Computed values

* LaAg₂GeSi (space group I4mm), (001)-plane biaxial strain: +1.2%: HISS calculated band gap 0.00 eV
* TiNbMoAl (space group P4mm): BLYP near-Fermi-level density of states (DOS, window half-width ≈ 0.4 eV) 0.629 states/eV per atom
* ferroelectric LiTaO₃, uniaxially strained by -1.5% along [0001]: MS1 calculated band gap 4.28 eV; vs experimental value: unstrained LiTaO3 (R3c): band gap 4.53 eV (powder, diffuse reflectance)
* Y₂Mn₂CoNiGe₄ (space group C222): MVS net magnetic moment μ 0.89 Bohr magnetons per atom
* NaVOBr₃Cl (space group P1): rVV10 lowest zone-center optical phonon frequency (negative if imaginary) 24.94 cm-1
* L10 CoPt (space group P4/mmm), uniaxially strained by +1% along [001]: TM near-Fermi-level density of states (DOS, window half-width ≈ 0.2 eV) 0.847 states/eV per atom, average vF 4.425 10⁵ m/s, spin polarisation near the Fermi level -55.42 %, max. atomic spin moment ms 1.955 μB, elastic strain energy 0.876 meV atom⁻¹, stress along the uniaxial loading direction (positive for tension) 2.242 GPa; vs experimental value: CoPt (P4/mmm): ordered moment 1.7 μB (for Co, on a powder)
* HfScCu (space group P4/nmm): MACE-MPA-0 (machine-learned potential) heat of formation -0.16 eV per atom
* Ni₃Al (space group Fm3̄m): DFT-r2SCAN lowest zone-center optical phonon frequency (negative if imaginary) 193.3 cm-1
* YGeS (space group P4/nmm): optB88-vdW heat of formation -1.54 eV per atom
* MgHg₂ZnTe₄ (space group P3m1): DFT-r2SCAN calculated band gap 0.47 eV
* NbCo₄Al₅ (space group P4/mmm): SCAN cell volume per atom 12.2 A^3/atom
* L12 PtPd₃ (space group Pm3̄m), -3% biaxial strain in (001), no Poisson relaxation: SCAN calculated band gap 0.00 eV